| Crystal | Space group | System | experimental value | Functional | Remark | Result |
|---|---|---|---|---|---|---|
| Nb<sub>3</sub>VTa<sub>2</sub>C<sub>6</sub> | C2/m, no. 12 | +2.25% equibiaxial strain in (100) | - | r2SCAN | - | calculated band gap 0.00 eV |
| wurtzite ZnS | P63mc | - | volume = 19.81 Å³/atom (diffraction) | PBEsol | - | volume 19.2 Å³/atom |
| TiPt<sub>6</sub>Si<sub>2</sub> | P-6, no. 174 | -1% equibiaxial strain in (0001) | - | r2SCAN | - | lattice constant a 6.612 Å; lattice constant c 3.552 Å; density 15.74 g/cm³; mean distance to the nearest neighbour 2.472 Å; shortest distance from Ti to its first shell of neighbours 2.477 Å; longest distance from Ti to its first shell of neighbours 2.718 Å |
| AlMoCo<sub>2</sub> | Fm-3m, no. 225 | - | - | PBE | - | net moment 0.72 μB/atom |
| ordered PbTe<sub>0.5</sub>S<sub>0.5</sub> | Imma, no. 74 | - | - | WC | - | energy of formation -0.30 eV/atom |
| Al<sub>2</sub>Pt<sub>3</sub>Ti | P-3m1, no. 164 | - | - | EAM (force field) | - | volume 16.0 Å³/atom |
| Al<sub>4</sub>Cu<sub>2</sub>Ni<sub>3</sub>Ir | P3m1, no. 156 | - | - | r2SCAN | - | density of states within about 0.2 eV of the Fermi level 0.492 states/eV per atom |
| Pt | Fm-3m | - | volume = 15.09 Å³/atom (diffraction) | PBE | - | volume 15.6 Å³/atom |
| gamma′-Co<sub>3</sub>Ta | - | - | - | PBEsol | - | density of states within about 0.2 eV of the Fermi level 0.969 states/eV per atom; mean Fermi velocity 2.585 10⁵ m/s |
| Pb2SSe | P2/m | +2% biaxial strain in the (010) plane, other dimensions held | - | PET-MAD-S 1.6 (machine-learned potential) | without LO-TO splitting | top optical phonon 191 cm-1 |
| CrTiMo<sub>2</sub>N<sub>4</sub> | P2/m, no. 10 | - | - | PBE | - | mean distance from the Mo site to its 6 nearest neighbours 2.192 Å |
| MoHfN<sub>2</sub> | P-6m2, no. 187 | -1.6% axial strain in the [1-100] direction | - | LDA | - | density of states within about 0.2 eV of the Fermi level 0.419 states/eV per atom |
| barium orthogermanate | Pnma, no. 62 | pressure: 6 GPa | - | HSEsol | - | calculated band gap 6.16 eV |
| Mo<sub>2</sub>CsSe<sub>6</sub> | Fd-3m, no. 227 | - | - | SevenNet-0 (machine-learned potential) | - | volume 31.4 Å³/atom |
| V6O13 | C2/m | -0.5% biaxial strain in the (001) plane | V6O13 (C2/m): a = 11.922, b = 3.68, c = 10.138 Å (on the paper's own axes); unstrained V6O13 (C2/m): density = 3.92 g/cm³ | PBE | - | lattice constant a 11.88 Å; lattice constant b 3.662 Å; lattice constant c 10.30 Å; density 3.875 g/cm³; mean distance to the nearest neighbour 1.759 Å; shortest distance from O to its first shell of neighbours 1.643 Å |
| Zn<sub>3</sub>CaS<sub>4</sub> | P3m1, no. 156 | - | - | LDA | - | mean electron mass 0.19 m_e |
| HfSi3C4 | P3m1 | at 5 GPa | - | PET-OMAD-S (machine-learned potential) | - | volume 11.3 Å³/atom |
| SnGeBi<sub>2</sub>Te<sub>5</sub> | R3m, no. 160 | - | - | rev-vdW-DF2 | - | lattice constant a 4.352 Å; lattice constant c 54.47 Å; density 6.956 g/cm³; mean distance to the nearest neighbour 3.031 Å; shortest distance from Te to its first shell of neighbours 2.880 Å; longest distance from Te to its first shell of neighbours 3.298 Å |
| ordered PbZr<sub>0.5</sub>Ti<sub>0.5</sub>O<sub>3</sub> | Amm2, no. 38 | - | - | MACE-MPA-0 (machine-learned potential) | without LO-TO splitting | top optical phonon 682 cm-1 |
| Ga<sub>5</sub>In<sub>2</sub>As<sub>7</sub> | P1, no. 1 | +1.2% equibiaxial strain in (100) | - | PET-MAD-S 1.6 (machine-learned potential) | - | energy relative to the unstrained cell 2.871 meV/atom; mean in-plane stress, positive in tension 1.483 GPa |
| FeSr<sub>2</sub>O<sub>3</sub>F | P4/nmm, no. 129 | FM | - | PBEsol | doubtful | density of states within about 0.4 eV of the Fermi level 0.317 states/eV per atom; spin polarisation near the Fermi level -59.64 % |
| Nb2C | P-3m1 | +1% biaxial strain in the (0001) plane | - | PBEsol | - | volume 14.0 Å³/atom |
| AlB<sub>3</sub>N<sub>3</sub>As | Pmm2, no. 25 | - | - | HSE06 | - | calculated smallest direct gap 1.814 eV |
| SnSb<sub>2</sub>O<sub>6</sub> | R3, no. 146 | R3 atomic arrangement with 45% mixed pairs | - | PBEsol | - | energy relative to the R3 order with 50% unlike pairs -7.520 meV/atom |